r2SCAN+rVV10 predicts that AlSbI6 (space group C2/c) has a volume per atom of 44.6 Å³ per atom. In experiments on AlSbI6 (C2/m), the volume is 43.04 Å³/atom (diffraction).
r2SCAN+rVV10 gives Cs2KAg2Cl5 (space group Immm) an enthalpy of formation of -1.64 eV atom⁻¹.
HSE06 hybrid DFT predicts that KAl(SO4)2 (potassium aluminum sulfate) (space group P-3m1) has a computed band-gap energy of 7.67 eV.
r2SCAN meta-GGA gives La2Ge2Bi (space group P4/mbm) a total magnetic moment per atom of 0.00 Bohr magnetons per atom.
r2SCAN meta-GGA gives Sr2CoScAsO3 (space group P4/nmm) (remark: the magnetic order is undecided) a largest site-resolved magnetic moment of 0.64 μ_B, a net magnetization of 0.05 T, an unsigned degree of spin polarisation at EF of 35 % and a FM stabilisation energy against the most favourable competing order of 0.0 meV per magnetic atom.
r2SCAN+rVV10 predicts that K3Au3Bi2 (space group P6_3mc) has an enthalpy of formation of -0.35 eV atom⁻¹.
r2SCAN meta-GGA gives Ca2LuRuO6 (space group P4_2/n) a total magnetic moment per atom of 0.00 Bohr magnetons per atom.
r2SCAN meta-GGA gives CoNi5Cu (space group Cm) a total magnetic moment per atom of 0.77 Bohr magnetons per atom.
r2SCAN meta-GGA gives HfIr2Zn (space group Fm-3m) a total magnetic moment per atom of 0.00 Bohr magnetons per atom.
r2SCAN+U gives CoFeCl6 (space group R3) a computed band-gap energy of 2.24 eV.
r2SCAN0 gives Na2ThF6 (space group P321) an enthalpy of formation of -3.94 eV atom⁻¹.
r2SCAN meta-GGA predicts that NaGaPb2 (space group P2/m) has a total magnetic moment per atom of 0.00 Bohr magnetons per atom.
r2SCAN+rVV10 predicts that CsCrSe2 (space group R-3m) has a volume per atom of 25.9 Å³ per atom.
r2SCAN+rVV10 predicts that Sn9Si16O30S20 (space group P-1) has a volume per atom of 18.2 Å³ per atom.
DFT (PBE) gives KBr3 (space group Pnma) a total magnetic moment per atom of 0.00 Bohr magnetons per atom.
PBEsol+U+V gives VMo3O6 (space group R3) (element: Mo) a mean Hubbard parameter U from linear-response calculations of 4.55 eV, an average intersite interaction V with the ligands from linear-response theory of 0.95 eV and a d-projected weight at the valence-band maximum (VBM) within PBEsol+U+V of 64 %.
r2SCAN meta-GGA predicts that CsTl4F5 (space group R-3m) has an enthalpy of formation of -2.02 eV atom⁻¹.
r2SCAN meta-GGA gives Li3Pt2Au7 (space group P4/mmm) a volume per atom of 15.8 Å³ per atom.
r2SCAN meta-GGA gives CrO2 (chromium dioxide) (space group R-3m) a volume per atom of 10.9 Å³ per atom. Measurements on CrO2 (P42/mnm) find a volume of 9.50 Å³/atom (diffraction).
DFT (PBE) predicts that FeHf2Ta3O12 (space group I-4m2) has an enthalpy of formation of -2.75 eV atom⁻¹.
r2SCAN meta-GGA gives Li2FeO3 (space group Cmc2_1) a largest site-resolved magnetic moment of 2.75 μ_B, a net magnetization of 0.00 T and a FM stabilisation energy against the most favourable competing order of -100.9 meV per magnetic atom.
r2SCAN meta-GGA gives LiOH (space group P4/nmm) an enthalpy of formation of -1.64 eV atom⁻¹. In experiments on LiOH (P4/nmm), the formation enthalpy is -484.93 kJ/mol, or -1.6753 eV/atom (298.15 K).
DFT (PBE) gives thiospinel MnSc2S4 a density of 3.04 g/cm3, a formation energy ΔEcp relative to the most competing phases of 1 meV per atom and a cohesive energy per atom of 5.04 eV atom⁻¹. Experiment gives it a density of 3.03 g/cm³ (spinel, X-ray density, X-ray diffraction).
DFT (PBEsol) gives KCu(CO3)F (space group Pmc21) a largest hopping integral in the frontier d bands of 0.262 eV, a frontier d-level spread of 0.00 eV, a bandwidth W of the frontier d band of 1.70 eV and a dimensionality of the strong-hopping network of 1.